Computed values

compound; symmetry; lab value; functional; bulk modulus [GPa]
Cu5Cr2O10; P-1; -; r2SCAN+U; 68
Ac1 Ir6 Si4; P-6m2, hexagonal; -; r2SCAN meta-GGA; 243
F5 Sr1 Tm1; C2/c, monoclinic; -; r2SCAN meta-GGA; 89
Na2 Te3 Zr1; C2/m, monoclinic; -; r2SCAN+rVV10; 31
O12 Ru4 Sr3; I4/mmm, tetragonal; -; r2SCAN meta-GGA; 174
Bi1 Br4 Li1; C2/m, monoclinic; -; r2SCAN+rVV10; 16
Mn13Al4Ge2Sb2O28; C2/m; -; r2SCAN+U; 141
Al3 La1 Ni2; Cmcm, orthorhombic; -; r2SCAN meta-GGA; 105
Au3 Se4 Te6; P-1, triclinic; -; r2SCAN+rVV10; 27
Cd1 Cu15 Ga4; P4/mmm, tetragonal; -; r2SCAN meta-GGA; 144
ThGeO4; I41/a; bulk modulus = 186 GPa (powder, synchrotron XRD in diamond-anvil cell); r2SCAN+rVV10; 194
cubic perovskite SrNbO3; Pm-3m, cubic; -; r2SCAN+rVV10; 194
Ga1 N1 Pb1 Sr2; P21/m, monoclinic; -; r2SCAN meta-GGA; 44
Se5 Zr1; Cmcm, orthorhombic; -; r2SCAN+rVV10; 30
PdCu5Ga2; P-4m2; -; r2SCAN meta-GGA; 154
Cd1 F5 In1; C2/c, monoclinic; -; r2SCAN meta-GGA; 64
AgBi2S3Cl; P21/m; -; r2SCAN+rVV10; 57
O5 Ti2 V1; Cmcm, orthorhombic; -; r2SCAN meta-GGA; 191
Ag1 Cs3 Se2; R-3c, rhombohedral; -; r2SCAN+rVV10; 16
TlInS2-III; P63/mmc; -; r2SCAN meta-GGA; 53
Th3Pt4Zn4; Immm; -; r2SCAN+rVV10; 135
S1 Sb2 Sn2 Te4; P-3m1, trigonal; -; r2SCAN meta-GGA; 26
Ba2Cu2HfSe5; C2/m; -; r2SCAN meta-GGA; 50
ordered W0.75Mo0.25; Fm-3m, cubic; -; GGA-PBEsol; 314